We ran hybrid DFT (HSE06) on cesium hexafluoronickelate(IV) (space group #225) and found that its calculated electronic band gap is 4.4 eV.

When PtS4Sn (space group #164) (under uniaxial strain of +4.5% in the [1-100] direction, other dimensions fixed) is calculated with r2SCAN+rVV10, the calculated electronic band gap is 0.8 eV.

We ran LAK on Br4NaTl3 (space group #65) (uniaxial [010] strain of +1%) and found that its calculated electronic band gap is 2.5 eV.

We ran HSE06+D3(BJ) on ScSb2Se2S2Br (space group C2/m) (-1% uniaxial strain along [010]) and found that its calculated electronic band gap is 1.8 eV.

When MgZn4S4Te (space group R3m) is calculated with AM05, the calculated electronic band gap is 0.5 eV.

When K4PdPtS4 (space group #8) is calculated with r2SCAN-L, the calculated electronic band gap is 1.1 eV.

We ran HISS on BaCaGa4O8 (space group #44) and found that its calculated electronic band gap is 5.9 eV.

When AlAsIn2Sb2 (space group #119) ((001) plane strained biaxially by +3%) is calculated with LAK, the calculated electronic band gap is 0.5 eV.

We ran LDA (VWN) on BrCaSeTl (space group #160) and found that its calculated electronic band gap is 2.2 eV.

When Ir5Re (space group #65) ((001) plane strained biaxially by +3%) is calculated with hybrid DFT (HSE06), the calculated electronic band gap is 0.0 eV.

We ran DFT (LDA) on As2Ga4PSb (space group #121) (same cell size and shape as Al4PAs2Sb) and found that its calculated electronic band gap is 0.3 eV.

When CuV2O6 (space group P-1) (+1% uniaxial strain along [001], other dimensions held) is calculated with hybrid DFT (HSE06), the calculated electronic band gap is 3.5 eV.

When AlIn2S2Te2 (space group #8) is calculated with HISS, the calculated electronic band gap is 0.0 eV.

We ran DFT (LDA) on GaRuSc (space group #189) and found that its calculated electronic band gap is 0.0 eV.

We ran DFT (PBEsol) on AgAlSe4Si (space group #82) and found that its calculated electronic band gap is 1.8 eV.

Experiment gives unstrained Nb2O5 (phase not stated) a band gap of 3.4 eV (approximate). When R-Nb2O5 (space group C2/m) (-2% uniaxial strain along [010]) is calculated with GW (G0W0@r2SCAN), the calculated electronic band gap is 3.9 eV.

When HgP2 (space group Pna21) is calculated with hybrid DFT (HSE06), the calculated electronic band gap is 1.9 eV.

As measured, Al0.5In0.5N (alloy, wurtzite, P63mc) has an optical gap of 2.56 eV (film, sputtered on sapphire, degenerate n-type 10^20-10^21 cm-3, Burstein-Moss shifted). When AlInN2 (space group #160) is calculated with DFT (PBEsol), the calculated electronic band gap is 0.8 eV.

Experimentally, Zn2GeO4 (R-3) has a band gap of 4.4 eV (powder, diffuse reflectance). We ran DFT (PBEsol) on zinc germanate (space group #65) and found that its calculated electronic band gap is 1.1 eV.

When InSiSr2 (space group #5) is calculated with DFT (PBEsol), the calculated electronic band gap is 0.0 eV.

When Ag2LiNbS2Se2 (space group #3) is calculated with DFT (r2SCAN), the calculated electronic band gap is 1.6 eV.

Experiment gives CdZn5Se6 (alloy, F-43m) a band gap of 2.43 eV (295 K, free-exciton photoluminescence). We ran DD-r2SCANH on CdZn5Se6 (space group P-4m2) and found that its calculated electronic band gap is 2.6 eV.

We ran DFT (LDA) on Ga2Se6Sr3 (space group #139) and found that its calculated electronic band gap is 0.0 eV.

When Br5ClRb2V2 (space group #38) is calculated with DFT (LDA) (remark: not the ground state; doubtful: the gap is so narrow that the bands may be crossed or inverted), the calculated electronic band gap is 0.1 eV.